Simulation summary

cubic GeTe [Fm3̄m, No. 225] by GGA-PBEsol -> volume 25.8 Å³/atom; vs experiment: volume 27.27 Å³/atom (diffraction)